crystal & symmetry & functional & average volume per atom [Å³/atom] & measured \\
\hline
Lu2Rh3Ge5 & C2/c & r²SCAN & 17.3 & - \\
ScNb$_3$B$_8$ & P6/mmm, hexagonal & r²SCAN & 9.3 & - \\
CsAg$_3$O$_2$ & P$\bar{3}$m1, trigonal & r²SCAN & 25.3 & - \\
K$_2$RuH$_6$ & Fm$\bar{3}$m, cubic & r²SCAN & 15.8 & - \\
Li$_{13}$Pd$_3$ & C2/m, monoclinic & r²SCAN & 15.6 & - \\
FeAu(CN)$_3$ & Aem2, orthorhombic & r²SCAN & 18.3 & - \\
U2BC2 & I4/mmm & r²SCAN & 13.1 & - \\
HfO$_2$ & P4$_2$/nmc, tetragonal & r²SCAN & 11.0 & HfO2 (P21/c): volume = 11.53 Å³/atom (diffraction) \\
NaBO2 & P21/c & GGA-PBEsol & 11.2 & NaBO2 (R-3c): volume = 11.08 Å³/atom (diffraction) \\
Sr$_2$CrN$_3$ & P$\bar{1}$, triclinic & r²SCAN & 15.6 & volume = 15.60 Å³/atom (173 K, diffraction) \\
MnP2O6 & I-42m & r²SCAN & 20.3 & MnP2O6 (C2/c): volume = 12.59 Å³/atom (diffraction) \\
ScCrF$_5$ & P$\bar{1}$, triclinic & r²SCAN+U+rVV10 & 14.1 & - \\